First-principles data

Formula  Symmetry  System  experiment  Theory  Remark  Result
Al1 As3 Ga3 N1  Pm, No. 6  +1% (001) biaxial strain  -  GFN1-xTB (tight binding)  without LO-TO splitting  highest optical phonon frequency at Γ 365 cm^-1
Cs1 Ir1 Te2  P6$_3$/mmc, No. 194  -  -  HSE06  -  θ$_D$^el 196.8 K
In2 S1 Se5 Y2  Cm, No. 8  -  -  HSE06+D3(BJ)  -  theoretical band gap 1.38 eV
Au1 Cu1 K2 Se2  C2/m, No. 12  -  -  SevenNet-0 (machine-learned potential)  -  incompressibility 13 GPa
Ag2 Al3 Ta1  P4mm, No. 99  -  -  rSCAN  -  near-Fermi-level density of states (DOS, window half-width ≈ 0.2 eV) 0.415 states/eV per atom
disodium peroxide  P6$_3$/mmc, No. 194  -  NaO (P-62m): highest zone-centre phonon = 793 cm⁻¹ (powder, Raman spectroscopy)  PBEsol  without LO-TO splitting  highest optical phonon frequency at Γ 783 cm^-1
MoCr8  I4/mmm  -  -  HSE06  -  V/N 11.6 Å^3/atom
F5 In1 Sn1  Immm, No. 71  -1.5% (001) biaxial strain  -  PBEsol  -  average high-frequency dielectric constant 2.908; long-wavelength index of refraction (isotropic average) 1.705
Al2 S1 Se2  I4$_1$md, No. 109  -  -  MACE-MPA-0 (machine-learned potential)  -  second-order elastic constant C$_{44}$ 13.91 GPa; largest normal-mode wavenumber at the simulation cell's Brillouin-zone center 458.1 cm^-1; Poisson's ratio (Hill) 0.352; polycrystalline longitudinal elastic wave velocity v$_l$ 3.594 km s⁻¹; v$_t$ (polycrystal) 1.719 km s⁻¹; θ$_D$^el 189.9 K
Mg2ZnC3N6  C2/m  at 4 GPa  -  HSEsol  -  theoretical lowest direct band-gap energy E$_{dir}$ 4.617 eV
Au1 Mn1 S2  R$\bar{3}$m, No. 166  -  -  LDA+SOC  -  near-Fermi-level density of states (DOS, window half-width ≈ 0.2 eV) 0.298 states/eV per atom; max. atomic spin moment m$_s$ 1.895 Bohr magnetons; maximum absolute m$_{orb}$ over all atomic sites 0.024 Bohr magnetons
MgAl2O4  Cmcm  -  MgAl2O4 (cubic spinel, Fd-3m): highest zone-centre phonon = 768 cm⁻¹ (single crystal, confocal Raman)  PBEsol  without LO-TO splitting  highest optical phonon frequency at Γ 786 cm^-1